First-principles data

rev-vdW-DF2 run on SnSb2Te4 (space group R-3m) finished: density = 6.37 g/cm³, energy above competing phases = -1 meV/atom, states at Fermi level = 0.00 per eV per atom [experimental value: density 6.493 g/cm³ (trigonal, calculated from lattice parameters)]
r2SCAN+rVV10 run on Li3MgBiSe (space group R3m), (01-12) surface (remark: may be polar) finished: surface energy = 0.45 J/m²
r2SCAN+rVV10 run on CuPS (space group P61) finished: net moment = 0.00 μB per atom
r2SCAN meta-GGA run on ordered W0.5Mo0.5O3 (space group P-1), no spin finished: calculated band gap = 1.97 eV
r2SCAN meta-GGA run on Ta9Ru7 (space group Pm-3m) finished: density = 15.20 g/cm³, energy above competing phases = 57 meV/atom, cohesive energy = 7.57 eV/atom, states at Fermi level = 0.87 per eV per atom
r2SCAN meta-GGA run on Ti2Ni2Sn(101) (space group P42/mnm), no spin finished: work function = 3.95 eV
r2SCAN+rVV10 run on ordered W0.5Mo0.5Se1.5S0.5 (space group Pmn21) finished: energy of formation = -0.75 eV per atom
r2SCAN+rVV10 run on CoTa9O24 (space group P1) finished: bulk modulus = 174 GPa
r2SCAN+rVV10 run on BiInS3(001) (space group Pnma) finished: ionization potential = 6.18 eV
r2SCAN with independent particles and HSE06's gap, at 589 nm run on orthorhombic InS finished: birefringence at 589 nm, if that lies below the direct gap = 0.558, refractive index at 589 nm, if that lies below the direct gap = 3.26
r2SCAN+rVV10 run on Nd2BiO2(103) (space group I4/mmm) finished: surface energy = 0.95 J/m²
DFT (PBEsol) run on Mo2Si5 (space group I4/mmm) finished: density = 5.91 g/cm³, energy above competing phases = 188 meV/atom, states at Fermi level = 0.31 per eV per atom
r2SCAN meta-GGA run on RuPt2 (space group P63/mmc) finished: density = 18.48 g/cm³, energy above competing phases = 70 meV/atom, cohesive energy = 5.84 eV/atom, states at Fermi level = 1.28 per eV per atom
HSE06 hybrid DFT run on KSr2BiTi4O12 (space group Pmm2) finished: calculated band gap = 3.72 eV
isotropic Eliashberg theory in r2SCAN run on YZrAl6 (space group P4/mmm) finished: superconducting temperature by isotropic Eliashberg theory in r2SCAN = 0.0 K
HSE06 hybrid DFT run on AlSiCN (space group P3m1), temperature: 300 finished: lattice thermal conductivity along c at 300 K by the Boltzmann equation in HSE06 = 240.40 W/(m K)
r2SCAN meta-GGA run on Hf2Nb9Tc (space group Pmma), (001) surface finished: work function = 4.51 eV
r2SCANh, of the electrons alone, at long wavelengths run on CaTa2O6 (space group P-31m) finished: birefringence = 0.307, refractive index = 1.949
r2SCAN meta-GGA run on MgAl2SiN4 (space group P21) finished: shear modulus = 120 GPa, Young's modulus = 299 GPa
r2SCAN meta-GGA run on K2Pt2Ge (space group Immm) finished: resistivity at 300 K = 25.2 μΩ cm
r2SCAN meta-GGA run on Ac2O3 (space group Cmcm) finished: volume = 18.4 Å³ per atom [experimental value: Ac2O3 (P-3m1): volume 18.16 Å³/atom (diffraction)]
r2SCAN meta-GGA run on Sr2Pb (space group Fm-3m) finished: bulk modulus = 25 GPa
AMSET without the carriers' screening of phonons (r2SCAN's bands fitted to HSE06's, with spin-orbit coupling) run on Ba3AlN3 (space group P21/c), temperature: 900, bands: hse06, carriers: electrons, doping: 19 finished: mobility of electrons at 900 K by AMSET = 1 cm²/(V s), mobility of electrons at 900 K by AMSET along the second-best axis = 1 cm²/(V s), share of polar phonons in the pure crystal's scattering of electrons at 900 K = 94 %, rate at which polar phonons scatter electrons in the pure crystal at 900 K = 733.7 per ps, mobility with 10¹⁹ electrons per cm³ at 900 K by AMSET = 1 cm²/(V s), conductivity with 10¹⁹ electrons per cm³ at 900 K by AMSET = 1 S/cm
r2SCAN+rVV10 run on ScSeBr (space group Pmmn) finished: shear modulus = 21 GPa, Young's modulus = 50 GPa
r2SCAN meta-GGA run on HgGa2GeAs4 (space group I-4), (110) surface finished: surface energy = 0.60 J/m²
r2SCAN meta-GGA run on Bi3IrO7(111) (space group Cmcm) finished: surface energy = 0.66 J/m²
r2SCAN meta-GGA run on Sr2NiO4 (space group Fd-3m) finished: shear modulus = 41 GPa, Young's modulus = 108 GPa
r2SCAN meta-GGA run on AgAlSi2As2P2(001) (space group P-4) (remark: may be polar) finished: surface energy = 0.83 J/m²
r2SCAN meta-GGA run on Sr2Pt(100) (space group I4/mcm) finished: work function = 2.49 eV
r2SCAN+rVV10 run on HgGa2Si6Se2 (space group R-3m) finished: volume = 23.1 Å³ per atom
r2SCAN+rVV10 run on Ba5PdHf4O14(001) (space group P4/m) finished: surface energy = 1.43 J/m²
r2SCAN meta-GGA run on ordered AgCdGaTe1.5Se1.5 (space group C2) finished: energy of formation = -0.49 eV per atom